First-principles data

Compound & Symmetry & Method & Remark & Result & lab value \\
\hline
Li2SiF6 & P42/mnm & HSE06 & - & calculated lowest direct bandgap 10.82 eV; calculated SOC-corrected band gap 10.82 eV & - \\
dysprosium oxysulfide & P$\bar{3}$m1 & HSE06 & 4f levels left out & calculated lowest direct bandgap 4.35 eV & - \\
RbMgTiF$_{6}$ & Imma & HSE06 & - & calculated lowest direct bandgap 3.31 eV & - \\
YMgFe$_{2}$O$_{6}$ & P1 & r2SCAN+U & - & calculated lowest direct bandgap 0.75 eV & - \\
Na2Zn3SnAs4 & Cm & HSE06 & - & calculated lowest direct bandgap 0.27 eV; calculated SOC-corrected band gap 0.21 eV; calculated direct gap E$_{g}$,dir with spin-orbit coupling included 0.21 eV & - \\
ZnAl2Se4 & P-42m & HSE06 & - & calculated lowest direct bandgap 3.09 eV; calculated SOC-corrected band gap 2.99 eV & ZnAl2Se4 (I-4): band gap 3.52 eV (13 K, optical energy gap) \\
C24H24N2O2 & P-1 & HSE06 & - & calculated lowest direct bandgap 1.95 eV; calculated SOC-corrected band gap 1.62 eV & - \\
Tl$_{3}$In(AsO$_{4}$)$_{2}$ & C2/m & HSE06 & - & calculated lowest direct bandgap 3.76 eV; calculated SOC-corrected band gap 3.54 eV; calculated direct gap E$_{g}$,dir with spin-orbit coupling included 3.61 eV & - \\
Pb$_{2}$CdS$_{3}$ & Imm2 & HSE06 & - & calculated lowest direct bandgap 1.53 eV; calculated SOC-corrected band gap 0.92 eV; calculated direct gap E$_{g}$,dir with spin-orbit coupling included 1.09 eV & - \\
K2RuO3(OH)2 & P212121 & r2SCAN & - & calculated lowest direct bandgap 1.59 eV & - \\
CrNbO4 & Pbcn & HSE06 & - & calculated lowest direct bandgap 3.52 eV & CrNbO4 (alloy, P42/mnm): band gap 2.39 eV (UV-vis diffuse reflectance) \\
ordered Ba$_{0.5}$Ca$_{0.5}$AgP & P$\bar{3}$m1 & HSE06 & - & calculated lowest direct bandgap 1.02 eV; calculated SOC-corrected band gap 0.55 eV & - \\
Ca$_{2}$Li$_{2}$S$_{6}$U & C2/m, No. 12 & HSE06 & - & calculated lowest direct bandgap 2.37 eV; calculated SOC-corrected band gap 2.24 eV; calculated direct gap E$_{g}$,dir with spin-orbit coupling included 2.25 eV & - \\
Cs$_{2}$NaAuF$_{6}$ & I4/mmm & HSE06 & - & calculated lowest direct bandgap 3.35 eV; calculated SOC-corrected band gap 3.39 eV; calculated direct gap E$_{g}$,dir with spin-orbit coupling included 3.41 eV & - \\
NaAcFeH$_{6}$ & P3m1 & HSE06 & - & calculated lowest direct bandgap 2.94 eV; calculated SOC-corrected band gap 2.92 eV; calculated direct gap E$_{g}$,dir with spin-orbit coupling included 2.92 eV & - \\
RbK2LaCl6 & R3 & HSE06 & - & calculated lowest direct bandgap 6.81 eV; calculated SOC-corrected band gap 6.67 eV & - \\
Ag$_{2}$PbSeS & I4cm & HSE06 & - & calculated lowest direct bandgap 0.99 eV; calculated SOC-corrected band gap 0.46 eV; calculated direct gap E$_{g}$,dir with spin-orbit coupling included 0.46 eV & - \\
sodium trithiophosphate & Cmc2$_{1}$ & HSE06 & - & calculated lowest direct bandgap 4.08 eV; calculated SOC-corrected band gap 4.08 eV & - \\
C9H15GdO12 & Cc & r2SCAN+rVV10 & - & calculated lowest direct bandgap 3.43 eV & - \\
AgCl$_{6}$CrTl & C2, No. 5 & r2SCAN+U+rVV10 & - & calculated lowest direct bandgap 0.40 eV; calculated SOC-corrected band gap 0.33 eV & - \\
Sr$_{2}$InMoO$_{6}$ & I4/mmm & HSE06 & - & calculated lowest direct bandgap 1.66 eV & - \\
1T-Gd$_{2}$CCl$_{2}$ & P$\bar{3}$m1 & HSE06 & - & calculated lowest direct bandgap 1.47 eV & - \\
C$_{12}$H$_{14}$Br$_{2}$CdN$_{2}$ & P2$_{1}$/c & HSE06 & - & calculated lowest direct bandgap 4.55 eV; calculated SOC-corrected band gap 4.21 eV & - \\
AuInTe2 & P-1 & HSE06 & - & calculated lowest direct bandgap 1.19 eV; calculated SOC-corrected band gap 0.67 eV; calculated direct gap E$_{g}$,dir with spin-orbit coupling included 1.13 eV & - \\
Rb$_{2}$PbIn$_{2}$O$_{6}$ & C2/m & HSE06 & - & calculated lowest direct bandgap 3.15 eV; calculated SOC-corrected band gap 3.08 eV; calculated direct gap E$_{g}$,dir with spin-orbit coupling included 3.15 eV & - \\
Rb3Sc2US6 & C2/m & HSE06 & - & calculated lowest direct bandgap 0.73 eV & - \\
ordered Ba$_{0.5}$Sr$_{0.5}$Y$_{2}$CuO$_{5}$ & Pmc2$_{1}$ & HSE06 & - & calculated lowest direct bandgap 3.82 eV & - \\
AmZnPO & R$\bar{3}$m & HSE06 & - & calculated lowest direct bandgap 0.52 eV & - \\
Al2O3 & P-31c & HSE06 & - & calculated lowest direct bandgap 7.74 eV; calculated SOC-corrected band gap 7.73 eV & Al2O3 (R-3c): band gap 8.8 eV; Al2O3 (hR10, R-3c): band gap 8.7 eV (ceramic, >99% purity) \\
TiW(PO$_{4}$)$_{3}$ & R3c & r2SCAN+U & - & calculated lowest direct bandgap 1.70 eV; calculated SOC-corrected band gap 1.55 eV & - \\
Rb$_{3}$Se$_{2}$S & P$\bar{6}$2m & HSE06 & - & calculated lowest direct bandgap 2.19 eV; calculated SOC-corrected band gap 1.77 eV; calculated direct gap E$_{g}$,dir with spin-orbit coupling included 2.09 eV & - \\
Sr$_{2}$GeTe$_{4}$ & P2$_{1}$/m & r2SCAN+rVV10 & - & calculated lowest direct bandgap 0.66 eV; calculated SOC-corrected band gap 0.40 eV & - \\